DFT results

[r2SCAN] SnNi4Y (space group #65): lowest Γ-point phonon frequency excluding acoustic modes (imaginary reported as negative) = 91.98 cm-1
[PET-OMat-S (machine-learned potential)] Hg3CdSe2Te2 (space group #35) (remark: without LO-TO splitting): highest phonon wavenumber at q = 0 (without LO–TO splitting) = 156 cm-1
[PBEsol] V5S4 (space group #87): cell volume per atom = 13.6 A^3/atom; vs observed: volume 14.47 Å³/atom (diffraction)
[BLYP] MgK2I4 (space group #139): average electron effective mass = 0.44 m_0